{"formula": "TiMoN2", "sg": "P-6m2", "xc": "GGA-PBEsol", "resistivity at 300 K [μΩ cm]": 56.6}
{"formula": "fcc Al", "case": "+0.75% (001) biaxial strain", "xc": "GGA-PBEsol", "remark": "doubtful: the k-mesh, or the interpolation on it, may be too coarse", "resistivity at 300 K [μΩ cm]": 2.4, "expt.": "unstrained Al (Fm-3m): resistivity = 2.6 μΩ cm (bulk)"}
{"formula": "kotulskite (PdTe)", "sg": "P63/mmc", "case": "-1.2% uniaxial strain along [0001]", "xc": "GGA-PBEsol", "resistivity at 300 K [μΩ cm]": 20.8, "expt.": "unstrained PdTe (NiAs-type hexagonal, P63/mmc): resistivity = 61.7 μΩ cm (single crystal, 300 K, four-probe resistivity)"}
{"formula": "3R-CaSi2", "case": "under an applied pressure of 4 GPa", "xc": "GGA-PBEsol", "resistivity at 300 K [μΩ cm]": 31.9, "expt.": "CaSi2 (3-layer polytype, R-3m) at ambient pressure: resistivity = 33.2 μΩ cm (polycrystal, 273 K)"}
{"formula": "WMoCSi", "sg": "P3m1", "xc": "GGA-PBEsol", "resistivity at 300 K [μΩ cm]": 20.3}
{"formula": "L12 YIn3", "case": "+1.5% biaxial strain in (001), no Poisson relaxation", "xc": "GGA-PBEsol", "resistivity at 300 K [μΩ cm]": 13.9, "expt.": "unstrained YIn3 (Pm-3m): resistivity = 8 μΩ cm (single crystal, 295 K, four-wire resistance)"}
{"formula": "HfTaC2", "sg": "P4/mmm", "xc": "GGA-PBEsol", "resistivity at 300 K [μΩ cm]": 14.9}
{"formula": "C15 ZrMo2", "sg": "Fd-3m", "xc": "r²SCAN", "resistivity at 300 K [μΩ cm]": 13.1}